First-principles data

Q: What does r²SCAN+rVV10 give for orthorhombic holmium cobaltite?
A: The volume is 10.0 Å³/atom.
In the lab, HoCoO3 (Pnma) shows a volume of 10.27 Å³/atom (diffraction).

Q: What does MS2 give for Al2SiO4(OH)2 (Pnma)?
A: The energy of formation is -2.46 eV/atom.